First-principles data

formula; symmetry; functional; cell volume per atom [Å³/atom]; expt.
tetragonal InTiZrHf; P4/nmm, no. 129; DFT-r2SCAN; 21; -
C4H8Cl2NpO3; C2/c; r²SCAN+rVV10; 12; volume 12.58 Å³/atom (100 K, diffraction)
Ca2Pt4P3; I-4m2; DFT-r2SCAN; 18; -
tetragonal Y3BC3; P4/mmm, no. 123; DFT-r2SCAN; 15; -
triclinic C8H12IN3; P-1, no. 2; r²SCAN+rVV10; 11; volume 11.38 Å³/atom (143 K, diffraction)
tetragonal Au3PtBa2Ge4; P-4m2, no. 115; DFT-r2SCAN; 22; -
hexagonal CuTi6P2; P-62m, no. 189; DFT-r2SCAN; 15; -
triclinic V4O3F9; P1, no. 1; r²SCAN+U; 12; -
orthorhombic Nb3Hf; Immm, no. 71; DFT-r2SCAN; 19; -
monoclinic HfPu2Cs3Te6; C2/m, no. 12; r²SCAN+rVV10; 39; -
La2Ru3Ge5; Ibam; DFT-r2SCAN; 19; -
orthorhombic HgRb2BrCl3; Immm, no. 71; r²SCAN+rVV10; 34; -
rhombohedral Ni2CuGeO6; R3, no. 146; r²SCAN+U; 9; -
orthorhombic Al5AuPtCa; Imm2, no. 44; DFT-r2SCAN; 19; -
cubic RhCr3N; Pm-3m, no. 221; DFT-r2SCAN; 12; -
orthorhombic GaPd14Ge; Amm2, no. 38; DFT-r2SCAN; 15; -